- monoclinic LaO<sub>4</sub>Ta (C2/c, #15): r2SCAN+rVV10 mean atomic volume 13.7 Å^3/atom; vs experimental value: LaO4Ta (Cmc21): volume 13.70 Å³/atom (diffraction)
- rhombohedral O<sub>7</sub>Sb<sub>2</sub>Sc<sub>2</sub>Sr (R32, #155): MACE-MPA-0 (machine-learned potential) formation energy per atom -2.57 eV atom⁻¹
- monoclinic BiBrCaS<sub>2</sub> (C2/m, #12): WC electron band mass 0.35 m_e
- Sr3Sc2O5Te (P4/mmm): SevenNet-l3i5 (machine-learned potential) elastic stiffness constant C<sub>44</sub> 29.21 GPa, VRH Poisson's ratio 0.304, longitudinal sound velocity v<sub>l</sub> (polycrystalline) 5.203 km s⁻¹, polycrystalline shear wave velocity 2.759 km s⁻¹, elastic-constant Debye temperature T<sub>D</sub> 350.7 K